orthorhombic Mg₅ScPd₃Zn₃ in Imm2, orthorhombic was studied in HSE06 (remark: doubtful: it includes the strain energy of another functional's geometry), where its E_f equals -0.51 eV per atom.
orthorhombic SrPtO₃ in Imma, orthorhombic (+2% (100) biaxial strain, out-of-plane dimension fixed) was studied in MACE-MPA-0 (machine-learned potential) (remark: without LO-TO splitting), where its highest optical phonon frequency at Γ equals 474 1/cm.
monoclinic Zr₃TiP₂Te₄ in Pm, monoclinic (in the unit cell of Zr₃TiP₂Se₄) was studied in HSE06+D3(BJ), where its calculated bandgap equals 0.00 eV.
cubic Fe₃Zn in Pm3̄m, cubic was studied in MS-B86bl, where its volume equals 12.0 Å³/atom.
triclinic Sn₄SiGe₃Se₁₂ in P1, triclinic was studied in rVV10, where its E_f equals -0.34 eV per atom.
tetragonal LaPbO in P4/nmm, tetragonal was studied in r2SCAN+rVV10 (remark: doubtful), where its density of states within about 0.4 eV of the Fermi energy equals 0.276 states/eV per atom.
Within r2SCAN+D3(BJ)-ATM, orthorhombic RbSc₂Cl₇ in Cmmm, orthorhombic is found to have a volume of 26.1 Å³/atom.
Si3GeC6 in Cm was studied in vdW-DF3-opt2 (remark: doubtful: it includes the strain energy of another functional's geometry), where its excess enthalpy over a mechanical mixture of C2/m Si₂C₃ and C2/m Ge₂C₃ equals 2.243 meV atom⁻¹.
Within PBEsol, tetragonal VPd₅Zn in P4/mmm, tetragonal is found to have an incompressibility of 172 GPa.
monoclinic CsK₂TlCl₄ in P2/m, monoclinic was studied in r2SCAN+D4, where its volume equals 34.0 Å³/atom.
tetragonal VRuCo₂ in P4/mmm, tetragonal was studied in HSE12s, where its calculated bandgap equals 0.00 eV.
tetragonal TiTaMg₂ in P4/mmm, tetragonal was studied in PBEsol, where its single-crystal elastic constant C33 equals 122.7 GPa, its single-crystal elastic constant C44 equals 68.65 GPa and its maximum local spin moment equals 0.756 μB.
rhombohedral AlGa₅N₆ in R3, rhombohedral was studied in PBEsol (remark: without LO-TO splitting), where its highest optical phonon frequency at Γ equals 686 1/cm.
Within r2SCAN+rVV10, monoclinic InAlGa₂O₆ in Cm, monoclinic is found to have an E_f of -2.35 eV per atom.
Within PBEsol, K4SeSO6 in P3m1 (-3% biaxial strain in the (0001) plane, other dimensions held) (remark: without LO-TO splitting) is found to have a highest optical phonon frequency at Γ of 960 1/cm.
Experimentally, Au3Zn (Cmce) has a volume of 16.26 Å³/atom (diffraction). Within LDA, tetragonal Au₃Zn in I4/mmm, tetragonal is found to have a volume of 16.0 Å³/atom.
Within HSE06, tetragonal Al₇PSb₆ in I4̄m2, tetragonal is found to have a calculated minimum direct band gap of 1.484 eV.
Within PET-OMAD-S+D3(BJ) (machine-learned potential), cubic TiOsIrAl in F4̄3m, cubic is found to have a GH of 140.4 GPa, a Young's modulus (Voigt–Reuss–Hill average) of 355.3 GPa, a single-crystal elastic constant C11 of 418.2 GPa, a single-crystal elastic constant C12 of 168.5 GPa, a single-crystal elastic constant C44 of 151.9 GPa and an isotropic Poisson ratio (VRH) of 0.265.
Within PBEsol, tetragonal RbCl₂F in P4/mmm, tetragonal (uniaxial strain ε = +1% along [100]) is found to have a ΔE vs. the undeformed cell of 0.195 meV atom⁻¹ and a σ_uniaxial (tensile > 0) of 0.234 GPa.
Within r2SCAN, rhombohedral LiAgTaNbO₆ in R3, rhombohedral is found to have a maximum zone-centre vibrational frequency of the computational cell of 902.1 1/cm and an excess enthalpy over a mechanical mixture of R3 LiAgTa₂O₆ and R3 LiAgNb₂O₆ of 1.959 meV atom⁻¹.
Within r2SCAN, orthorhombic Na₂LiTlI₄ in Cmmm, orthorhombic (biaxial ε∥ = +0.5%, (010) plane) (remark: without LO-TO splitting) is found to have a highest optical phonon frequency at Γ of 183 1/cm.
In the lab, Ag (Fm-3m) shows a plasma energy of 9.2 eV (Drude fit with constant interband permittivity). Within PBEsol, cubic Ag in Fm3̄m, cubic is found to have a density of states within about 0.2 eV of the Fermi energy of 0.263 states/eV per atom, an average Fermi velocity of 14.19 10⁵ m/s, a directionally averaged bare plasma frequency of 9.198 eV and a ρ0λ averaged over transport directions of 8.357 10⁻¹⁶ Ω m².
Within HSE06, trigonal GaAl₃AsSb₃ in P3m1, trigonal is found to have a calculated minimum direct band gap of 0.218 eV.
chalcopyrite BeSiN2 in I-42d (at 5 GPa) was studied in DSH, where its calculated bandgap equals 5.72 eV.
As measured, PbSnS2 (Pnma) has an optical gap of 1.05 eV. tetragonal PbSnS₂ in P4/mmm, tetragonal was studied in PBEsol, where its calculated bandgap equals 0.00 eV.
Within r2SCAN+D3(BJ), triclinic Hf₂Se₄BrCl₃ in P1, triclinic is found to have an orientationally averaged effective hole mass (harmonic average) of 3.023 m0, a maximum zone-centre vibrational frequency of the computational cell of 320.0 1/cm and an excess enthalpy over a mechanical mixture of P1̄ HfSe₂Cl₂ and P1̄ HfSe₂Br₂ of 0.945 meV atom⁻¹.
rhombohedral NaCaTeI in R3m, rhombohedral was studied in PBEsol (remark: doubtful), where its me* equals 0.58 m0.
Within HSE06, trigonal ordered AlAs₀.₇₅Sb₀.₂₅ in P3m1, trigonal is found to have a calculated bandgap of 1.31 eV.
hexagonal Ca₃BBiO₃ in P6₃/mmc, hexagonal was studied in MACE-MPA-0+D3(BJ) (machine-learned potential), where its GH equals 39.07 GPa, its Young's modulus (Voigt–Reuss–Hill average) equals 94.76 GPa, its single-crystal elastic constant C11 equals 122.6 GPa, its single-crystal elastic constant C12 equals 39.90 GPa, its single-crystal elastic constant C13 equals 19.82 GPa and its single-crystal elastic constant C33 equals 97.62 GPa.
Ni2CuSn in I4/mmm was studied in WC, where its density of states within about 0.2 eV of the Fermi energy equals 0.573 states/eV per atom and its average Fermi velocity equals 5.127 10⁵ m/s.
Within PBEsol, monoclinic Ca₂PdPtH₈ in C2/m, monoclinic is found to have an incompressibility of 48 GPa.
trigonal CsYHgF₆ in P312, trigonal was studied in PBEsol, where its calculated bandgap equals 3.44 eV.